At the HSE06 level, CdCoO2 (R-3m, no. 166) ((11-20) in-plane biaxial strain of -3.6%) shows a largest spin moment on one atom of 2.579 μB.
At the rSCAN level, SrFe2P4O14 (P-1, no. 2) (+3% biaxial strain in (001), no Poisson relaxation) (remark: not the ground state) shows a largest spin moment on one atom of 4.209 μB.
According to PBE, Ca2Mn2N (P4/mmm, no. 123) ((001) in-plane biaxial strain of -1%) (remark: doubtful: differences from other cells or methods may come from unequal k-meshes, smearings or other settings) has a largest spin moment on one atom of 3.239 μB.
According to PBE, V3Ni2Ge (Fd-3m) has a largest spin moment on one atom of 0.900 μB.
According to PBE+U, RbMnF5 (Pmc21) has a largest spin moment on one atom of 2.960 μB.
At the PW91 level, Li8VO6 (R-3, no. 148) ((0001) in-plane biaxial strain of +1.5%) shows a largest spin moment on one atom of 0.943 μB.
According to HSEsol, a sheet of HfVSe4 has a largest spin moment on one atom of 1.612 μB.
At the LAK level, BiFeO3 (R3c, no. 161) (remark: not the ground state) shows a largest spin moment on one atom of 4.163 μB. In experiments on BiFeO3 (R3c), the ordered moment is 4.11 μB (rhombohedrally distorted perovskite, single crystal, for Fe).